CaYO(BO3) in Pnma
functional: r2SCAN+rVV10
atomic volume: 12.7 Å³/atom

3R-copper indium oxide
functional: r2SCAN meta-GGA
ion-clamped dielectric constant (r²SCAN): 4.98

CdCsLaTe3 in Cmcm, No. 63
functional: HSE06+D3
net magnetic moment μ: 0.00 μ_B/atom

C3A in I4/mmm, No. 139
functional: an optimally tuned hybrid (PBE-based)
calculated optimally tuned hybrid-functional separation between the lowest direct gap and the fundamental gap: 0.20 eV
optimally tuned αSR: 31.3 %
spatial spread of the Wannier orbital on which the hybrid functional is tuned: 1.06 Å²

Al2BiP in P-4m2, No. 115
functional: HSE06 hybrid DFT
calculated min. direct gap: 0.75 eV
calculated electronic band gap Eg with SOC included: 0.09 eV

Ti2TaAlC2 in P63/mmc
functional: r2SCAN meta-GGA
ΔHf: -0.84 eV per atom

Li4TaO5 in I4/m
functional: DFT (PBEsol)
mass per unit volume: 5.38 g/cc
formation energy ΔEcp relative to the most competing phases: 106 meV per atom
electronic density of states at the Fermi level N(EF): 0.50 per eV per atom

Ge7Ni12Pr2 in P-6, No. 174
functional: r2SCAN meta-GGA
mass per unit volume: 8.51 g/cc
formation energy ΔEcp relative to the most competing phases: 24 meV per atom
electronic density of states at the Fermi level N(EF): 0.48 per eV per atom

As3GeNa5 in P21/c, No. 14, (10-2) slab
functional: the study of adsorption in HSE06+D4 (starting from r2SCAN's structures)
HSE06-D4 Ead of S: -1.00 eV

Nb4O13Sr4Ta2 in I4/mmm, No. 139, NSP calculation
functional: r2SCAN meta-GGA
mass per unit volume: 6.89 g/cc
atomization energy per atom: 6.63 eV per atom
electronic density of states at the Fermi level N(EF): 0.142 per eV per atom

Al2P4Sr3 in C2/c, No. 15
functional: r2SCAN meta-GGA
ΔHf: -1.19 eV per atom

BiIn3S4 in Cc, No. 9
functional: r2SCAN+rVV10
modulus of rigidity (G): 16 GPa
E: 42 GPa

Hf5N8Y3 in R-3m, No. 166, (01-12) slab
functional: r2SCAN meta-GGA
specific surface energy: 1.47 J/m2

BiInSn in Pnma, No. 62
functional: r2SCAN+rVV10
net magnetic moment μ: 0.00 μ_B/atom

zinc carbodiimide in R-3m, No. 166
functional: the study of doping limits (r2SCAN, against HSE06's band edges)
E_CBM − E_pin for n-type doping: 0.83 eV
p-type dopability limit above the valence band edge: 1.00 eV

Hg5Te8Tl2 in I-4m2, No. 119, (211) slab
functional: r2SCAN+rVV10
remark: perhaps lowered by a distortion
specific surface energy: 0.31 J/m2

spinel CuIr2S4
functional: r2SCAN meta-GGA
bulk elastic modulus: 125 GPa

BiGaO2 in P63/mmc, No. 194, (10-10) slab
functional: RPBE
ΔE_NH3* (RPBE): -0.42 eV

Ge4Se3S in Pmn21
functional: r2SCAN meta-GGA
atomic volume: 23.1 Å³/atom

Nb2ReTa3 in Cmmm, No. 65
functional: r2SCAN meta-GGA
net magnetic moment μ: 0.00 μ_B/atom

Ba2ErBiO6 in C2/m, Rh on Bi's site
functional: r2SCAN, against HSE06's band edges
remark: 4f levels left out
donor CTL below the CB minimum: 2.02 eV
acceptor ionization energy: 2.22 eV
energy separation between the deepest defect level and the nearest band edge: 1.65 eV

Cu8Ga7O16Sb in C2/m, No. 12
functional: r2SCAN, harmonic
lowest zone-centre optical mode frequency calculated with r2SCAN (negative if imaginary): -86 cm⁻¹
frequency of the top phonon branch at Γ at the r2SCAN level, ignoring LO-TO splitting: 712 cm⁻¹
ω_min at cell-doubling q-points (r2SCAN, negative if imaginary): -83 cm⁻¹
r2SCAN most negative phonon frequency (0 if no imaginary modes): -86 cm⁻¹
highest r2SCAN phonon frequency: 749 cm⁻¹

MnSn2Te4 in R-3m, No. 166
functional: r2SCAN+rVV10
net magnetic moment μ: 0.00 μ_B/atom

F48In7MgNb8 in R-3, No. 148
functional: DFT (PBEsol)
remark: the magnetic order is undecided
net magnetic moment μ: 0.02 μ_B/atom

Cd4Te3Se in P-43m, (100) surface
functional: r2SCAN+rVV10
specific surface energy: 0.46 J/m2

HfNTiZn in Cmcm, No. 63, (150) slab
functional: r2SCAN meta-GGA
Ead of F using r²SCAN: -2.376 eV

RhRu3 in P63/mmc, No. 194, (0001) slab
functional: r2SCAN meta-GGA
WF: 5.05 eV

Sr16Rh8Ta7SbO48 in I4/m
functional: r2SCANh
net magnetic moment μ: 0.00 μ_B/atom

rhombohedral BaCeO3 in R-3c
functional: HSE06+D3
calculated min. direct gap: 4.23 eV
mass per unit volume: 6.56 g/cc
measured: BaCeO3 (Pnma): optical gap = 3.1 eV (powder, onset of absorption edge, air-annealed, optical transmission); BaCeO3 (perovskite type, Pnma): density = 6.355 g/cm³ (X-ray cell volume)

double perovskite lanthanum zinc titanate
functional: HSE06 hybrid DFT
calculated min. direct gap: 4.75 eV
calculated electronic band gap Eg with SOC included: 4.74 eV
mass per unit volume: 6.56 g/cc
formation energy ΔEcp relative to the most competing phases: 25 meV per atom
measured: band gap = 3.9 eV (powder, diffuse reflectance)

Cu8Li3 in P-1, No. 2, (01-1) slab
functional: r2SCAN meta-GGA
WF: 3.08 eV

BaCaSi in Pnma, interstitial H
functional: r2SCAN, against HSE06's band edges
donor CTL below the CB minimum: 0.24 eV
energy separation between the deepest defect level and the nearest band edge: 0.24 eV
acceptor ionization energy: 0.42 eV
E_f(H_i⁺, EF = E_VBM): 0.09 eV